Nb5VNi2 [P-4m2, no. 115] was studied in DFT (r2SCAN), where its density equals 8.376 g/cm³, its mean distance to the nearest neighbour equals 2.558 Å, its lattice constant a equals 5.026 Å, its lattice constant c equals 4.967 Å, its mean distance from V to its 14 nearest neighbours equals 2.903 Å and its mean distance from Nb to its 14 nearest neighbours equals 2.910 Å. Within DFT-PBEsol, LaY3O6 [Cm, no. 8] is found to have a density of 5.973 g/cm³, a mean distance to the nearest neighbour of 2.252 Å, a lattice constant a of 13.30 Å, a lattice constant b of 3.670 Å, a lattice constant c of 6.501 Å and a β of the conventional cell of 118.5 °. Hf3NiO [Cmcm, no. 63] was studied in DFT (r2SCAN), where its density equals 13.14 g/cm³, its mean distance to the nearest neighbour equals 2.341 Å, its lattice constant a equals 3.297 Å, its lattice constant b equals 10.81 Å, its lattice constant c equals 8.650 Å and its mean distance from O to its 6 nearest neighbours equals 2.275 Å. Within DFT-PBEsol, Co5InRhNi [Pm, no. 6] is found to have a density of 9.759 g/cm³, a mean distance to the nearest neighbour of 2.450 Å, a lattice constant a of 4.387 Å, a lattice constant b of 2.682 Å, a lattice constant c of 16.54 Å and a β of the conventional cell of 92.67 °. BAl4PSb2As2 [Pm, no. 6] was studied in DFT (r2SCAN), where its density equals 3.933 g/cm³, its mean distance to the nearest neighbour equals 2.381 Å, its lattice constant a equals 6.939 Å, its lattice constant b equals 4.005 Å, its lattice constant c equals 16.67 Å and its β of the conventional cell equals 98.02 °. Within DFT-PBEsol, Ti3Ag3S8 [R-3m, no. 166] is found to have a density of 4.453 g/cm³, a mean distance to the nearest neighbour of 2.421 Å, a lattice constant a of 7.077 Å, a lattice constant c of 18.66 Å and a mean distance from Ag to its 4 nearest neighbours of 2.479 Å. Y2SeSTe [Imm2, no. 44] was studied in hybrid DFT (HSE06), where its density equals 4.440 g/cm³, its mean distance to the nearest neighbour equals 2.818 Å, its mean distance from Se to its 4 nearest neighbours equals 2.808 Å and its mean distance from S to its 4 nearest neighbours equals 2.767 Å. Within DFT-PBEsol, Mg3Au2In3Ge [Cm] is found to have a density of 7.643 g/cm³, a mean distance to the nearest neighbour of 2.743 Å, a lattice constant a of 12.35 Å, a lattice constant b of 4.061 Å, a lattice constant c of 9.022 Å and a β of the conventional cell of 121.9 °. Within hybrid DFT (HSE06), Ca2Sb2O7 [Imma, no. 74] is found to have a density of 5.160 g/cm³, a mean distance to the nearest neighbour of 2.031 Å, a lattice constant a of 7.313 Å, a lattice constant b of 10.23 Å, a lattice constant c of 7.491 Å and a mean distance from Sb to its 6 nearest neighbours of 1.975 Å. In experiments on it, a = 7.304, b = 10.225, c = 7.461 Å (298 K, powder X-ray diffraction, on the paper's own axes). Within DFT (r2SCAN), Sc6Zr3S2O [C2/m, no. 12] is found to have a density of 4.223 g/cm³, a mean distance to the nearest neighbour of 2.355 Å, a lattice constant a of 8.405 Å, a lattice constant b of 9.679 Å, a lattice constant c of 6.037 Å and a β of the conventional cell of 93.12 °. Within DFT (r2SCAN), Ta3Ir5 [Pbam, no. 55] is found to have a density of 20.20 g/cm³, a mean distance to the nearest neighbour of 2.704 Å, a lattice constant a of 5.591 Å, a lattice constant b of 11.17 Å, a lattice constant c of 3.959 Å and a mean distance from Ta to its 12 nearest neighbours of 2.810 Å. Within DFT (r2SCAN), RhPd2Pt6 [Immm] is found to have a density of 18.26 g/cm³, a mean distance to the nearest neighbour of 2.749 Å, a lattice constant a of 3.927 Å, a lattice constant b of 8.284 Å, a lattice constant c of 8.310 Å and a mean distance from Pt to its 12 nearest neighbours of 2.770 Å. In8Se5S3 [Cm, no. 8] was studied in HSE06+D3, where its density equals 5.029 g/cm³, its mean distance to the nearest neighbour equals 2.566 Å, its lattice constant a equals 13.77 Å, its lattice constant b equals 7.951 Å, its lattice constant c equals 9.687 Å and its β of the conventional cell equals 118.6 °. TiV3N2 [Imma, no. 74] was studied in DFT (r2SCAN), where its density equals 5.751 g/cm³, its mean distance to the nearest neighbour equals 1.970 Å, its lattice constant a equals 5.839 Å, its lattice constant b equals 6.625 Å, its lattice constant c equals 6.829 Å and its mean distance from Ti to its 3 nearest neighbours equals 2.046 Å. Within DFT (r2SCAN), Si3C2 [Imm2] is found to have a density of 3.046 g/cm³, a mean distance to the nearest neighbour of 1.939 Å, a lattice constant a of 3.148 Å, a lattice constant b of 16.39 Å, a lattice constant c of 4.576 Å and a mean distance from Si to its 2 nearest neighbours of 1.969 Å. Ga4SeSTe4 [Cm, no. 8] was studied in DFT (r2SCAN), where its density equals 5.030 g/cm³, its mean distance to the nearest neighbour equals 2.434 Å, its lattice constant a equals 7.233 Å, its lattice constant b equals 12.11 Å, its lattice constant c equals 7.229 Å and its β of the conventional cell equals 110.2 °.